Simulation summary

Calculations on Cd2YBiO6 in R3 with HISS yield a volume of 13.6 Å³/atom.
Calculations on MgMoCu2 in P4/mmm with PET-OMat-S (machine-learned potential) yield a bulk modulus of 116 GPa.
With MACE-MPA-0 (machine-learned potential), we obtain for CaLaAuIn in F-43m (remark: without LO-TO splitting) a highest zone-center phonon frequency of 150 cm-1.
With PET-OMAD-S (machine-learned potential), we obtain for MgMo2O4 in Fd-3m (at 3 GPa) (remark: without LO-TO splitting) a highest zone-center phonon frequency of 753 cm-1.
With optB88-vdW, we obtain for CaAgP in P63/mmc a volume of 21.2 Å³/atom. Experimentally, CaAgP (P-62m) has a volume of 19.93 Å³/atom (diffraction).
With LDA, we obtain for La4CuIn3 in Pmm2 (remark: doubtful: it includes the strain energy of another functional's geometry) a formation energy of -0.31 eV/atom.
With HISS, we obtain for Mg3Cd3Zn4Sn2 in I4/mmm a volume of 20.2 Å³/atom.
With r2SCAN, we obtain for LuCoIrGe2 in I-4m2 (-0.75% biaxial strain in the (001) plane) a density of states within about 0.2 eV of the Fermi level of 0.347 states/eV per atom, an energy relative to the unstrained cell of 1.597 meV/atom and a mean in-plane stress, positive in tension of -2.138 GPa.
With LDA, we obtain for GaAl3SbAs3 in R3m (-3.6% uniaxial strain along [1-100]) (remark: doubtful: the gap is so narrow that the bands may be crossed or inverted) a computed band gap of 0.09 eV.
Calculations on KNaAg2Se2 in P-3m1 with PBEsol (remark: without LO-TO splitting) yield a highest zone-center phonon frequency of 171 cm-1.
Calculations on Gd3NiAg2 in P4/mmm with HSE06 yield a formation energy of -0.23 eV/atom.
With PBEsol, we obtain for ordered ScAl0.5In0.5 in Fm-3m a lowest optical phonon at the zone centre (negative if imaginary) of 173.8 cm⁻¹.
With r2SCAN+D3(BJ)-ATM, we obtain for Ga3SnCN3 in Pm a computed band gap of 1.10 eV.
With r2SCAN+rVV10, we obtain for ordered Mg0.5Hg0.5Se in P3m1 (on the lattice of MgHgS2) a computed band gap of 0.72 eV.
With GFN1-xTB (tight binding), we obtain for Si2CGe in Fmm2 (remark: without LO-TO splitting) a highest zone-center phonon frequency of 601 cm-1.
With HSE06, we obtain for FeMn in Pm-3m (remark: doubtful) a volume of 14.9 Å³/atom.